| Formula | Symmetry | System | experimental value | Theory | Remark | Result |
|---|---|---|---|---|---|---|
| hexagonal Mn3Ir intermetallic | P63/mmc, No. 194 | - | - | r2SCAN meta-GGA | without LO-TO splitting | ω_max(Γ) 308 cm-1 |
| trigonal CdCuO2 (cadmium copper oxide) | P3m1, No. 156 | +1.6% [0001] uniaxial strain | - | DFT-LDA | - | calculated bandgap 0.0 eV |
| tetragonal PbSnO2Se | I4mm, No. 107 | at a pressure of 6 GPa | - | DFT (PBEsol) | - | mean density of states in a window of roughly ±0.2 eV centred on E_F 0.325 states/eV per atom |
| hexagonal V4P2O | P-6m2, No. 187 | - | - | DFT (PBE) | - | calculated bandgap 0.0 eV |
| TaWSe4 (tantalum tungsten selenide) | - | 2D sheet | - | DFT (PBE) | - | mean density of states in a window of roughly ±0.2 eV centred on E_F 0.534 states/eV per atom |
| trigonal YAgZnP2 (yttrium silver zinc phosphide) | P3m1, No. 156 | lattice parameters set to LaAgZnP2 values | - | PET-MAD-S 1.6 (machine-learned potential) | - | Voigt–Reuss–Hill shear modulus 31.68 GPa; Young's modulus (Voigt–Reuss–Hill average) 81.49 GPa; elastic constant C11 115.3 GPa; elastic constant C12 37.73 GPa; elastic constant C13 37.12 GPa; elastic constant C33 117.2 GPa |
| monoclinic ordered Sn0.25Ge0.75O2 | P2, No. 3 | - | - | r2SCAN meta-GGA | - | electron band mass 0.22 m0 |
| rhombohedral Fe2CoMn intermetallic | R3m, No. 160 | - | - | PET-OMat-S (machine-learned potential) | without LO-TO splitting | ω_max(Γ) 265 cm-1 |
| InGaAlN3 | P3m1 | +2.25% biaxial strain in the (0001) plane, other dimensions held | - | DFT (PBE) | - | hole conductivity effective mass (directional harmonic mean) 0.474 m0 |
| hexagonal In2AlBC2 | P-6m2, No. 187 | at a pressure of 2 GPa | - | vdW-DF2 | - | calculated bandgap 0.0 eV |
| W2MoIrO8 | Cmm2 | - | - | DFT (PBEsol) | - | E_form -1.7 eV/atom |
| tetragonal LiInO2 (lithium indium oxide) | P4/nmm, No. 129 | +1.5% biaxial strain parallel to (001) | - | PBE+D3(BJ) | - | wavenumber of the lowest-lying optical phonon at the Brillouin zone centre (negative if imaginary) 39.25 cm-1; mean electronic dielectric constant ε_∞ 4.613 |
| monoclinic Na3AgH4O4 | Cm, No. 8 | -2.25% [010] uniaxial strain | - | DFT (PBEsol) | doubtful | hole conductivity effective mass (directional harmonic mean) 2.551 m0 |
| monoclinic BiNbTe4 (bismuth niobium telluride) | P21/m, No. 11 | - | - | DFT (PBEsol) | - | mean atomic volume 29 Å3/atom |
| α-GaPO4 | - | -1.2% biaxial strain parallel to (0001) | - | DFT-LDA | doubtful | hole conductivity effective mass (directional harmonic mean) 8.117 m0 |
| monoclinic ordered AlP0.25As0.5Sb0.25 | Pm, No. 6 | - | - | DFT (PBEsol) | - | B_0 69 GPa |
| orthorhombic Y3In4AlN8 (yttrium indium aluminum nitride) | C222, No. 21 | +1.5% [100] uniaxial strain | - | HSE06@PBE | - | calculated bandgap 1.8 eV |
| orthorhombic FeCo7 intermetallic | Fmmm, No. 69 | (010) plane strained biaxially by -3%, remaining dimensions unchanged | - | EAM (force field) | - | strain energy per atom 24.13 meV/atom; mean in-plane normal stress in the tension-positive convention -12.69 GPa |
| Ta2O5 | Pmmn | - | - | DFT (PBEsol) | - | hole conductivity effective mass (directional harmonic mean) 2.181 m0 |
| rhombohedral ordered In0.8Al0.2P0.6Sb0.4 | R3m, No. 160 | - | - | PET-MAD-S 1.6 (machine-learned potential) | - | Voigt–Reuss–Hill shear modulus 26.00 GPa; Young's modulus (Voigt–Reuss–Hill average) 67.56 GPa; elastic constant C11 90.56 GPa; elastic constant C12 37.56 GPa; elastic constant C13 34.05 GPa; elastic constant C33 113.5 GPa |
| tetragonal Sr6PbSnO2 (strontium lead tin oxide) | P4/mmm, No. 123 | - | - | DFT-LDA | - | E_form -1.7 eV/atom |
| Ce2CoAgIn | Pmc21 | - | - | DFT (PBE) | doubtful | spin polarisation in the vicinity of the Fermi level 11.64 % |
| Pt2GeSi | Pmn21 | +1.5% uniaxial strain along [010], other dimensions held | - | DFT (PBEsol) | - | average nearest-neighbor distance 2.467 angstrom; min. Ge–1NN distance 2.508 angstrom; longest Ge–neighbour distance in the first coordination sphere 2.981 angstrom |
| rhombohedral ordered In0.5Ga0.5Sb | R-3m, No. 166 | - | - | DFT (PBE) | - | density 6.664 g/cm³; average nearest-neighbor distance 2.945 angstrom; lattice constant a 4.189 angstrom; unit-cell parameter c 21.05 angstrom; mean distance between the antimony site and the 6 closest atoms 2.991 angstrom |
| SnPbSSe | Pm | - | - | rev-vdW-DF2 | - | hole conductivity effective mass (directional harmonic mean) 0.361 m0 |
| Sr2MoCrO6 | P4/mmm | - | - | DFT-LDA | not the ground state | density 6.106 g/cm³; average nearest-neighbor distance 2.052 angstrom; lattice constant a 3.865 angstrom; unit-cell parameter c 7.631 angstrom; mean distance between the chromium site and the 6 closest atoms 1.918 angstrom |
| hexagonal SbVS4 | P63/mmc, No. 194 | - | - | vdW-DF-C09 | - | magnetic moment 0.1 Bohr magnetons per atom |
| tetragonal ScCu2 intermetallic | I4/mmm, No. 139 | - | - | WC | - | mean density of states in a window of roughly ±0.2 eV centred on E_F 0.389 states/eV per atom; ⟨v_F⟩ 5.001 10⁵ m/s |
| α-CsPbI3 | Pm-3m | - | CsPbI3 (orthorhombic Pnma): bulk modulus 27.7 GPa (298 K, synchrotron XRD) | vdW-DF2 | - | B_0 17 GPa |
| rock salt BaSe | Fm-3m, No. 225 | - | volume 35.94 Å³/atom (diffraction) | PET-OMat-S (machine-learned potential) | - | mean atomic volume 37 Å3/atom |
| cubic CsRbMnH6 (cesium rubidium manganese hydride) | F-43m, No. 216 | lattice parameters set to CsKMnH6 values | - | DFT (PBE) | - | calculated bandgap 2.6 eV |
| hexagonal Sc3V3N8 (scandium vanadium nitride) | P-6, No. 174 | - | - | r2SCAN meta-GGA | - | E_form -1.2 eV/atom |